Calculated properties

r2SCAN gives monoclinic Ag$_2$NiCr$_2$Se$_6$ (space group C2/m) a ⟨V$_{Bader}$⟩(Ag) of 19.6 Å³, a ⟨V$_{Bader}$⟩(Ni) of 10.5 Å³, a ⟨V$_{Bader}$⟩(Cr) of 10.7 Å³ and a ⟨V$_{Bader}$⟩(Se) of 25.7 Å³.
r2SCAN predicts that orthorhombic Ce$_2$AgS$_4$ (space group Fdd2) has a local magnetic moment on Ce of 0.59 Bohr magnetons.
r2SCAN+rVV10 shifted to the HSE06 gap predicts that monoclinic ordered SiTe$_{1.5}$S$_{0.5}$ (space group Cm) has a long-wavelength index of refraction of 2.57, an optical permittivity ε$_{opt}$ of 6.59, a refractive index n (λ = 589 nm) of 2.88, a long-wavelength birefringence of 0.416, a Δn at 589 nm of 0.553 and a direct absorption edge (α = 1 μm⁻¹) of 2.06 eV.
r2SCAN+rVV10 predicts that ZnNb4Te8 (space group F-43m) has a ⟨V$_{Bader}$⟩(Zn) of 16.9 Å³, a ⟨V$_{Bader}$⟩(Nb) of 16.0 Å³ and a ⟨V$_{Bader}$⟩(Te) of 33.7 Å³.
r2SCAN+rVV10 shifted to the HSE06 gap predicts that monoclinic Hg$_2$BrF (space group Cm) has a direct absorption edge (α = 1 μm⁻¹) of 3.15 eV, a theoretical energy difference ΔE (absorption onset minus band gap) of 0.57 eV, a direct absorption edge (α = 10 μm⁻¹) of 3.15 eV, a direct optical absorption coefficient α at λ = 589 nm of 0.00 per μm and an ideal solar cell efficiency η (thickness L = 0.5 μm, direct absorption) of 2.5 %.
r2SCAN+rVV10 predicts that TlHg2InBr4 (space group P1) has an electron effective mass m* of 0.66 m0.
r2SCAN predicts that tetragonal LaIrBN (space group P4/nmm) has an intensity reflection coefficient at 450 nm of 38 %, an intensity reflection coefficient at 550 nm of 38 %, an intensity reflection coefficient at 633 nm of 38 % and an intensity reflection coefficient at 650 nm of 39 %.
Measurements on BaAl2O4 (P63) find an optical gap of 6.5 eV (roughly, at 10 K, by ultraviolet excitation spectroscopy, on a powder). GW (G0W0 from r2SCAN) predicts that paraelectric BaAl$_2$O$_4$ has a theoretical lowest direct bandgap of 6.89 eV, a renormalisation factor Z at the valence-band maximum of 0.79, a quasiparticle renormalization factor Z at the CBM of 0.87, a theoretical band gap including spin-orbit coupling of 6.73 eV and a theoretical minimum direct band gap with spin-orbit coupling of 6.88 eV.
r2SCAN gives orthorhombic CaAgAs (space group Pnma) a hole effective mass along [010] of 0.068 m0, a c-axis hole mass m$_h$,c of 0.35 m0 and an a-axis hole effective mass of 0.93 m0.
r2SCAN gives monoclinic Cs$_2$Pd(CO$_3$)$_2$ (space group C2/m) an effective mass of electrons along the crystallographic b axis of 0.34 m0.
r2SCAN+U predicts that inverse spinel NiGa$_2$O$_4$ (space group Imma) has an occupation n_2p per O atom of 5.0 and an O 2p-band center vs. VBM (occupied states) of -3.57 eV.
r2SCAN+U+rVV10 predicts that Na6Mn3Cl14 (space group P3) has an electron effective mass for density of states calculations of 15 m0, an effective density of states for electrons at T = 300 K of 1.4e+21 cm^-3, a spacing of the two lowest conduction bands in the spin channel of the CBM of 0.00 eV, an energy separation to the opposite-spin conduction band minimum of 1.77 eV, a valence-band hole effective mass of 15 m0 and a density of states effective mass of holes of 9.1 m0.
r2SCAN+rVV10 shifted to the HSE06 gap gives monoclinic C$_8$H$_{16}$ (space group P2$_1$/c) a long-wavelength index of refraction of 1.60, an optical permittivity ε$_{opt}$ of 2.55, a refractive index n (λ = 589 nm) of 1.61, a long-wavelength birefringence of 0.016, a Δn at 589 nm of 0.017 and an Abbe's number of 68.
r2SCAN gives TiNi6Ga (space group P4/mmm) an unscreened free-carrier plasma energy ħω_p of 3.11 eV, a smallest principal Drude plasma energy ħω_p of 3.01 eV, an energy of the lowest plasmon mode of 13.43 eV, a plasmonic figure of merit −ε′/ε″ at 633 nm of 0.44, a fraction of incident sunlight absorbed by an opaque specimen of 35 % and a light transmittance τ$_v$ of a 10 nm layer of 15 %.
r2SCAN predicts that cubic CuMn$_5$S$_8$ (space group F$\bar{4}$3m) has an occupation n_3d per Cu atom of 9.6, an E$_F$-referenced center of mass of the occupied Cu 3d partial DOS of -2.57 eV, an occupation n_3d per Mn atom of 5.3, an E$_F$-referenced center of mass of the occupied Mn 3d partial DOS of -3.44 eV, an occupation n_3p per S atom of 4.8 and an E$_F$-referenced center of mass of the occupied S 3p partial DOS of -3.73 eV.
r2SCAN predicts that Sc (space group P63/mmc) has a heat of formation of 0.0 eV atom⁻¹.
r2SCAN gives BaCa2Mg (space group P4/mmm) a magnetic moment of 0.0 Bohr magnetons per atom.
r2SCAN gives Ta2V3Ir (space group P63/mmc) an unscreened plasma frequency of 3.15 eV, a root-mean-square Fermi velocity of 2.65 ×10⁵ m/s, an interconnect figure of merit ρλ of 14.4 ×10⁻¹⁶ Ω m², a smallest principal plasma frequency of 2.51 eV, a maximum Drude plasma frequency of 4.15 eV and a product of resistivity and electron mean free path along the most favourable axis of 8.66 ×10⁻¹⁶ Ω m².
Experimentally, KCr4O8 (I4/m) has a saturation moment per atom of 0.68 μB. r2SCAN+U gives tetragonal KCr$_4$O$_8$ (space group I4/m) a magnetization of 0.75 T and a spin polarization at E$_F$ of 100 %.
r2SCAN+rVV10 gives monoclinic Cs$_2$AgCu$_2$Br$_6$ (space group C2/m) a heat of formation of -1.0 eV atom⁻¹.
r2SCAN+SOC predicts that orthorhombic PbLu$_2$S$_4$ (space group Pnma) has a r2SCAN E$_g$ w/ SOC of 2.06 eV.
r2SCAN gives LuIrGe (space group Pnma) an intensity reflection coefficient at 450 nm of 43 %, an intensity reflection coefficient at 550 nm of 42 %, an intensity reflection coefficient at 633 nm of 43 % and an intensity reflection coefficient at 650 nm of 44 %.
r2SCAN gives tetragonal Zr$_5$Ru$_4$Rh (space group P4/mmm) a shear modulus of elasticity of 77.5 GPa, a Young's modulus of elasticity of 205 GPa, a Poisson's ratio of 0.32, a theoretical density of 9.21 g/cm³, an inverse volume compressibility of 190 GPa and an elastic anisotropy (universal index) of 0.29.
r2SCAN gives monoclinic Ca$_3$Zn$_2$Sn$_7$ (space group P2/m) an interband imaginary permittivity ε″ at 0.5 eV of 109, an interband imaginary permittivity ε″ at 0.75 eV of 56, an interband imaginary permittivity ε″ at 1 eV of 49, an interband imaginary permittivity ε″ at 1.25 eV of 36, an interband imaginary permittivity ε″ at 1.5 eV of 27 and an interband imaginary permittivity ε″ at 2 eV of 19.